Task: estimate the r2SCAN+rVV10 result for Sr5Sb2O2 [#55].
Answer: hole effective mass in the heaviest direction 1.18 m_0, energy separation to the next band at the valence band maximum 0.08 eV, minimum interband spacing to the next-higher band over near-edge electron states 0.09 eV, smallest separation ΔE_min to the next band for near-edge hole states 0.00 eV, abs(Ec↑ − Ec↓) 0.00 eV and magnitude of the exchange splitting of the valence band edge 0.00 eV

Task: estimate the r2SCAN, of the electrons alone, at long wavelengths result for CuLuPbS3 [#63].
Answer: Δn 0.141 and refractive index 3.000

Task: estimate the r2SCAN+rVV10 result for SnBa [#221].
Answer: calculated density 5.70 g cm⁻³, signed distance to the hull of all other phases (positive above) 217 meV/atom, E_coh 3.50 eV per atom and DOS at EF 0.61 per eV per atom

Q: What does r2SCAN+rVV10 give for Ti3O [#163]?
A: The atomic volume is 13.4 Å³/atom.
In the lab, Ti3O (P-31c) shows a volume of 13.72 Å³/atom (diffraction).

Task: estimate the r2SCAN+rVV10 result for Nb2AgO4Br3 [#35].
Answer: atomic volume 18.8 Å³/atom

Q: What does r2SCAN meta-GGA give for TlZr2N MAX phase?
A: The phonon-limited resistivity at 300 K along the most conductive direction (r2SCAN) is 41.08 micro-ohm cm.

Q: What does isotropic Eliashberg theory in r2SCAN give for La2HgH2 [I4/mmm]?
A: The isotropic Eliashberg Tc (r2SCAN) is 0.8 K.

Task: estimate the PBEsol with the coupling to phonons result for HgMg2Ra3 [#164].
Answer: electronic specific heat coefficient γ 12.30 mJ/(mol K²)